Simulation summary

Calculations on wurtzite GaSb (-1% biaxial strain in the (0001) plane) with PBE0 yield a theoretical smallest direct gap of 1.566 eV. Experiment gives GaSb (P63mc) a band gap of 0.84 eV (nanostructure, monochromated valence EELS onset).
With GW (G₀W₀@PBE), we obtain for SnSiC2 (P-4m2) (+1% biaxial strain in the (100) plane) a theoretical smallest direct gap of 2.540 eV.
Calculations on BiFeO3 (R3c, #161) with DFT (PBEsol) (remark: not the ground state; doubtful) yield a volume of 11.4 Å³/atom. Experiment gives BiFeO3 (R3c) a volume of 12.40 Å³/atom (10 K, diffraction).
With r2SCAN meta-GGA, we obtain for MgSnN2 (P-6m2, #187) (remark: doubtful) a density of states within about 0.2 eV of the Fermi level of 0.030 states/eV per atom.
With DFT (PBEsol), we obtain for LaNiIn2 (Cmmm, #65) (+1.5% shear strain between [001] and [100]) a theoretical band gap of 0.00 eV.
With DFT (PBEsol), we obtain for cubic RbZnF3 (+2% biaxial strain in the (110) plane, other dimensions held) a theoretical band gap of 3.58 eV.
Calculations on B3P2As (I-4m2, #119) (+0.5% uniaxial strain along [100]) with r2SCAN meta-GGA yield a hole mass (harmonic mean over directions) of 0.254 m_e, an energy relative to the unstrained cell of 0.329 meV/atom and a uniaxial stress, positive in tension of 1.849 GPa.
With DFT (PBEsol), we obtain for Fe2PtCo (I4/mmm, #139) a Drude plasma energy (along c) of 5.326 eV, a resistivity times mean free path, ρλ (mean over directions) of 6.603 10⁻¹⁶ Ω m², a resistivity times mean free path, ρλ (in the basal plane) of 5.828 10⁻¹⁶ Ω m² and a resistivity times mean free path, ρλ (along c) of 8.994 10⁻¹⁶ Ω m².
With rSCAN, we obtain for Ge2Bi2Te5 (R3m, #160) (+0.75% biaxial strain in the (0001) plane) a theoretical smallest direct gap of 0.380 eV.
Calculations on GeSc2Te4 (I-4m2, #119) with PBE0 yield a theoretical band gap of 1.35 eV.
Calculations on ordered Si0.5Ge0.5 (I212121, #24) with GFN1-xTB (tight binding) yield an elastic Debye temperature of 386.9 K.
Calculations on ordered Sn0.0625Ge0.0625Si0.875 (P-42m, #111) with PET-OMAD-S (machine-learned potential) yield a volume of 20.9 Å³/atom.